DFT results

## ZrPd in Cmcm, no. 63
optB86b-vdW results
V/N: 19 Å3/atom

## tellurantimony (antimony telluride)
r2SCAN+rVV10, at 300 K with vibrations results
V/N: 33 Å3/atom
observed: volume = 31.97 Å³/atom (302 K, diffraction)